Computed values

| Crystal | Space group | System | Theory | Result | lab value |
|---|---|---|---|---|---|
| B1 lithium chloride | - | under uniaxial strain of -2% in the [111] direction | PBE | lowest optical phonon at the zone centre (negative if imaginary) 184.7 cm⁻¹ | - |
| δ′-niobium(III) nitride | #194 | - | rVV10 | volume 11 Å³/atom | volume = 10.55 Å³/atom (diffraction) |
| L12 PdNi3 | #221 | - | PET-OMat-S (machine-learned potential) | bulk modulus 188 GPa | - |
| GaAlNP | #6 | applied [010]–[100] shear of +6.75% | r2SCAN+D3(BJ) | density of states within about 0.2 eV of the Fermi level 0.053 states/eV per atom | - |